Simulation summary

compound; symmetry; case; experiment; method; calculated smallest direct gap [eV]
fluorite-type MgF2; Fm-3m; -; MgF2 (P42/mnm): band gap 12.4 eV (reflectance); PBEsol+SOC; 6.894
wurtzite CdS; -; -; band gap 2.42 eV (hexagonal); PBE; 1.113
InSc₃N₄; R3̄m; uniaxial strain ε = +0.75% along [11̄00]; -; PW91; 1.646
Sc2InN3; Immm; -1.2% uniaxial strain along [100]; -; PBE; 1.662
KNbO3; Amm2; +0.75% shear strain between [100] and [010]; -; GW (G0W0@PBE); 4.072
Sn₃GeO₈; Pmmm; -; -; PBEsol; 0.799
wurtzite AlAs; P63mc; -; AlAs (zincblende, F-43m): smallest direct gap 3.02 eV (300 K, earlier measurement quoted from literature); HSE06@PBE; 2.411
HfSSe; C2/m; under +0.75% shear between [010] and [001]; -; HSE06@PBE; 1.237
Zn₅MgSe₃Te₃; P3m1; under +2.25% shear between [112̄0] and [0001]; -; HSE06@PBE; 1.542
GeSi3; R3m; -; -; WC; 1.059
8H-SiC; P6₃mc; uniaxial strain ε = +0.75% along [112̄0]; unstrained SiC (cubic, F-43m): smallest direct gap 6.0 eV (300 K); HSE06; 3.848
SnSiO₄; I4₁md; +2.4% biaxial strain parallel to (001); -; HSE06@PBE; 4.202
In₂PAs; P4̄m2; -; -; HSE06; 0.651
HfZr2S3Se3; P3m1; -3% uniaxial strain along [11-20]; -; GW (G0W0@PBE); 1.776
Al₄Se₃S; P3m1; -; -; r2SCAN+D3(BJ); 2.730
SnZr₃S₈; -; two-dimensional crystal; -; HSEsol; 0.769
Zn₂GeSiN₄; P2₁; under +4.5% shear between [001] and [010]; -; PBE; 2.768
Ga₄TeSe₃; P3m1; +0.5% biaxial strain parallel to (0001); -; GW (G0W0@PBE); 1.044
GeC₃O₈; C2; +1.5% biaxial strain parallel to (001); -; HSE06@PBE; 6.495
NbLaO₄; P4̄m2; -; NbLaO4 (C2/c): optical gap 4.35 eV (from a fit that allows for excitons, at an unstated temperature, by diffuse reflectance, on a powder); rSCAN; 2.399
MgSe₂O₅; C2/c; -; -; HSE06@PBE; 4.941
Ga₃P₂As; P3m1; at 4 GPa; -; PBE; 1.560
CaCdMg₂Se₄; Cm; +3% equibiaxial strain in (001), other strain components zero; -; GLLB-SC; 3.436
Al₂S₂Se; P3̄m1; -; -; PBE+D3(BJ); 0.435
Al₄GaInAs₆; P3m1; at the lattice parameters of InGaAl₄P₆; -; PBE0@PBE; 2.591
ZrHfSr₂O₆; P4/mbm; -1.2% biaxial strain parallel to (001); -; HSE06@PBE; 5.755
LiCl; P63mc; at 3 GPa; LiCl (NaCl structure, Fm-3m) at ambient pressure: band gap 9.5 eV (approximate value); WC; 6.080
Al6P5As; P3m1; -1% biaxial strain in the (0001) plane; -; PBEsol; 2.071
LaOI; P4/nmm; -; optical gap 4.82 eV (powder, diffuse reflectance edge); HSE06@PBE; 5.053
Sn₂HfSr₃O₉; P4/mmm; -; -; r2SCAN; 3.146
half-Heusler NiTiSi; -; -3.6% equibiaxial strain in (110), other strain components zero; -; PBEsol; 1.090
Y₂Cl₃; C2/m; -; optical gap 1.14 eV (at room temperature, from optical reflectance, on a pressed powder); HSE06@PBE; 1.363